DFT results

Compound  Space group  System  Method  Volume [Å³/atom]  experiment
Cs1 Na1 O4 Os1  I-4, #82  -1% uniaxial strain along [001]  PET-OMat-S (machine-learned potential)  24.5  -
inverse perovskite Sr3GeO  Pnma, #62  at 4 GPa  PET-OMat-S+D3(BJ) (machine-learned potential)  23.7  Sr3GeO (Pnma) at ambient pressure: volume = 25.73 Å³/atom (diffraction)